{"compound": "hexagonal Al3Hf2Ru", "space_group": "P63/mmc", "method": "HSE06", "electronic density of states near the Fermi level (within about 0.4 eV) [states/eV per atom]": 0.499}
{"compound": "Heusler Cu2GaSc", "experiment": "volume 14.59 Å³/atom (diffraction)", "method": "PET-OMAD-S (machine-learned potential)", "cell volume per atom [Å³/atom]": 14.2}
{"compound": "HfRh6Sb", "space_group": "P4/mmm", "system": "Ag substituting for Rh (site 2 of 2), 1 in 24", "method": "BEEF-vdW", "remark": "doubtful: it includes the strain energy of another functional's geometry", "substitutional energy [eV]": 1.08}
{"compound": "tetragonal GeO4Ra2", "space_group": "I4/mmm", "system": "(001) face, thickness t = 13.3 Å", "method": "HSE06", "calculated VBM–CBM gap [eV]": 2.88}
{"compound": "cubic Cu4DyIn", "space_group": "F-43m", "system": "Ag on the In site, substituted fraction x = 1/4", "method": "r²SCAN", "remark": "doubtful: the cells may be in different spin or electronic states, so their differences needn't come from the stated change", "substitutional energy [eV]": -0.91}
{"compound": "monoclinic CdI6Sn2", "space_group": "C2/m", "method": "r2SCAN+D3(BJ)", "electron effective mass [m_0]": 0.41}
{"compound": "Te2As2S", "space_group": "P-1", "method": "HSE06+D3(BJ)", "calculated VBM–CBM gap [eV]": 0.47}
{"compound": "rhombohedral Hf2InN", "space_group": "R3m", "system": "neutral Hf vacancy (site 2 of 2), 28-atom supercell, referenced to the pure elements", "method": "r²SCAN", "energy of formation [eV]": 2.48}
{"compound": "tetragonal In4Mg9", "space_group": "I4/m", "system": "Ca on the Mg site (site 3 of 3), substituted fraction x = 1/27", "method": "PBEsol", "substitutional energy [eV]": -0.31}
{"compound": "Cs2IrBr5", "space_group": "P4/mmm", "method": "HSE06", "total magnetic moment per atom [μB/atom]": 0.00}
{"compound": "tetragonal Pd7Ti", "space_group": "I4/mmm", "system": "(100) face, thickness t = 3.9 Å", "method": "r²SCAN", "work function [eV]": 4.82}
{"compound": "tetragonal Au4Cu4In", "space_group": "I4/m", "system": "(100) face, thickness t = 4.0 Å", "method": "HISS", "remark": "doubtful", "work function [eV]": 4.78}
{"compound": "Cr2RhN", "space_group": "R3m", "method": "MACE-MPA-0 (machine-learned potential)", "remark": "without LO-TO splitting", "highest-frequency Γ mode without LO–TO splitting [1/cm]": 438}
{"compound": "monoclinic As3Nb2", "space_group": "C2/m", "method": "PBEsol", "cell volume per atom [Å³/atom]": 18.6}
{"compound": "tetragonal CoHf2Ni", "space_group": "P4/mmm", "method": "HSEsol", "electronic density of states near the Fermi level (within about 0.4 eV) [states/eV per atom]": 0.637}
{"compound": "rhombohedral Pb3SSe3Sn", "space_group": "R3m", "system": "neutral Pb vacancy (site 2 of 3), 32-atom supercell", "method": "r²SCAN", "mean outward displacement of first-shell atoms from the defect site [Å]": 0.133, "maximum host-atom displacement Δr_max [Å]": 0.274}